Calculated properties

rVV10+SOC predicts that trigonal Hf2VS3Te3 (P3m1) has a DOS within ~0.2 eV of EF of 0.479 states/eV per atom, a largest atomic spin magnetic moment of 1.440 μ_B and a maximum absolute local orbital moment of 0.028 μ_B.
r2SCAN-L predicts that Cs3AgTe (P63/m) (-1.5% uniaxial strain along [0001]) has an average volume per atom of 48.6 Å^3/atom.
DFT (PBEsol) gives trigonal RbK2Cl3 (P-3m1) (remark: without LO-TO splitting) a highest Γ-point phonon frequency of 178 cm-1.
GAM predicts that YRhNi2 (C2/m) has a total magnetic moment per atom of 0.27 Bohr magnetons per atom.
HSE06@PBE predicts that vacancy-ordered double perovskite cesium hexabromotellurate (Fm-3m) has a theoretical band gap of 2.70 eV. In the lab, it shows an optical gap of 2.2 eV (optical).
DFT (PBEsol) gives cubic HfZn3 (Pm-3m) a DOS within ~0.2 eV of EF of 0.607 states/eV per atom, an average Fermi velocity of 4.764 10⁵ m/s, a Hill-averaged shear modulus GH of 48.78 GPa, an E_VRH of 128.1 GPa, an elastic tensor component C11 of 144.1 GPa and an elastic tensor component C12 of 99.03 GPa.
DFT (r2SCAN) predicts that monoclinic chromium diarsenide (CrAs2) (C2/m) (remark: without LO-TO splitting) has a highest Γ-point phonon frequency of 361 cm-1.
WC gives rhombohedral CaFeBiHfO6 (R3) (remark: not the ground state) a theoretical band gap of 0.89 eV.